{"formula": "strontium zincate", "sg": "Pnma", "xc": "r2SCAN+rVV10", "ρ [g/cm^3]": 5.66, "cohesive energy Ec [eV per atom]": 4.71}
{"formula": "delafossite copper(I) gallium oxide", "sg": "R-3m", "observed": "highest zone-centre phonon = 729 cm⁻¹ (rhombohedral delafossite, Raman spectroscopy)", "xc": "DFT-HSE06", "remark": "without LO-TO splitting", "ω_max(Γ) [cm^-1]": 729}